Crystal & Space group & Case & observed & Method & Remark & Result \\
\hline
cubic Si5Ge3 & P-43m, #215 & - & - & DFT-PBEsol & - & calculated band gap 0.4 eV \\
cubic Pd & Fm-3m, #225 & neutral interstitial N atom, 27-atom cell, from the pure elements & - & revPBE & doubtful: it includes the strain energy of another functional's geometry & energy of formation 2.4 eV \\
rhombohedral TiTaCo8Cu2 & R3m, #160 & - & - & DFT-r2SCAN & doubtful & DOS near E_F (about ±0.4 eV) 0.904 states/eV per atom; spin polarization around the Fermi energy -52.39 %; maximum site-projected spin moment 1.697 μB \\
cubic SrBi3(111) surface & Pm-3m, #221 & 11.5 Å film & - & revPBE+D3(BJ) & doubtful: it includes the strain energy of another functional's geometry & surface energy 0.8 J m-2 \\
trigonal InAlN2(11-20) surface & P3m1, #156 & 6.6 Å film & - & DFT-PBEsol & - & electron affinity χ 4.3 eV \\
Al5GaSb6 & Cm & Si substituting for Al (site 2 of 3), 6.67% Si & - & DFT-r2SCAN & - & calculated largest energy gap near the Fermi level 0.867 eV; calculated energy separation between the highest filled and lowest empty states 0.000 eV \\
hexagonal ScInO3 & P6_3/mmc, #194 & - & - & SCAN & - & calculated largest energy gap near the Fermi level 2.868 eV; calculated energy separation between the highest filled and lowest empty states 2.868 eV \\
CrFeTe2 & Imm2 & (010) surface, 5.7 Å film & - & DFT-PBE & - & mean NN distance 2.605 Å; extent of the slab's atomic coordinates along the surface normal 5.457 Å; shortest nearest-neighbor distance 2.324 Å \\
orthorhombic Al6PAs3Sb2 & Pmm2, #25 & neutral missing As atom (site 2 of 3), 24-atom cell & - & DFT-PBEsol & - & calculated energy separation between the highest filled and lowest empty states 0.000 eV \\
zincblende GaN(110) surface & - & 4.9 Å film & GaN (P63mc): electron affinity 4.11 eV (n-type) & WC & - & electron affinity χ 4.2 eV \\
hexagonal Li3Sb & P6_3/mmc, #194 & - & volume 19.88 Å³/atom (diffraction) & DFT-PBE & - & volume 20 Å³/atom \\
Al5P4As & I-4 & (100) surface, 4.4 Å film & - & DFT-HSE06 & - & electron affinity χ 4.5 eV \\
orthorhombic Ti2GaAl(110) surface & Pmmm, #47 & 9.3 Å film & - & DFT-r2SCAN & doubtful: it includes the strain energy of another functional's geometry & surface energy 1.8 J m-2 \\
BaCdAsF & P4/nmm & (100) surface, 4.4 Å film & - & PBE0@PBE & - & electron affinity χ 2.3 eV \\
cubic CsRbAgSbCl6 & F-43m, #216 & - & - & DFT (LDA) & - & volume 28 Å³/atom \\
monoclinic Ge3Si3N8 & Pm, #6 & neutral missing Ge atom (site 1 of 3), 28-atom cell & - & DFT-PBE & doubtful & net μ_spin per cell 4 μB \\